First-principles data

Compound; Symmetry; System; Method; Remark; Result; measured
ordered Ge₀.₂₅Si₀.₇₅; R3m; (0001) biaxial strain, ε∥ = +1.5%, ε⊥ = 0; DFT (PBEsol); -; theoretical smallest direct gap 0.794 eV; -
Li₂TaVS₆; R3; -; DFT (PBE); -; formation energy -0.90 eV/atom; -
Mg₂ZnO₃; P3̄m1; +2% (0001) biaxial strain; BLYP; -; "energy relative to the unstrained cell 5.805 meV/atom; mean in-plane stress, positive in tension 3.430 GPa"; -
GaAlC; F4̄3m; -; r2SCAN+SOC; -; "density of states at the Fermi level 0.283 states/eV per atom; mean Fermi velocity 10.54 10⁵ m/s"; -
SrZrO3; Pm-3m; on the lattice of SrTiO3; DFT (LDA); -; hole mass (harmonic mean over directions) 0.547 m_e; -
Ga₃P₂As; Cc; -3% (001) biaxial strain; DFT (PBEsol); -; "lattice constant a 6.543 Å; lattice constant b 11.34 Å; lattice constant c 6.810 Å; density 4.803 g/cm³; mean distance to the nearest neighbour 2.325 Å; shortest distance from Ga to its first shell of neighbours 2.307 Å"; -
AuCu₃Sn₄; C2/m; -; DFT (r2SCAN); doubtful: it includes the strain energy of another functional's geometry; formation energy -0.04 eV/atom; -
Sr2ScTaO6; C2/c; -; r2SCAN+D3(BJ); -; lowest optical phonon at the zone centre (negative if imaginary) -57.71 cm⁻¹; -
C₃Si; P4̄m2; -1% (001) biaxial strain; PET-OMAD-S (machine-learned potential); -; "energy relative to the unstrained cell 2.904 meV/atom; mean in-plane stress, positive in tension -6.004 GPa"; -
zinc blende aluminum antimonide; -; -3% (001) biaxial strain; DFT (PBE); -; volume 29.5 Å³/atom; unstrained AlSb (F-43m): volume = 28.86 Å³/atom (diffraction)
Al₇As₃PSb₃; P1; -; PET-OMat-S+D3(BJ) (machine-learned potential); -; "shear modulus (Hill average) 35.66 GPa; Young's modulus (Hill average) 90.69 GPa; Poisson's ratio (Hill average) 0.272; Vickers hardness (empirical estimate) 5.384 GPa; longitudinal speed of sound in a polycrystal 5.424 km/s; transverse speed of sound in a polycrystal 3.037 km/s"; -
ordered Si₀.₅Sn₀.₅; Pmma; -; DFT (PBE); doubtful: the k-mesh, or the interpolation on it, may be too coarse; "density of states within about 0.2 eV of the Fermi level 0.384 states/eV per atom; mean Fermi velocity 10.11 10⁵ m/s"; -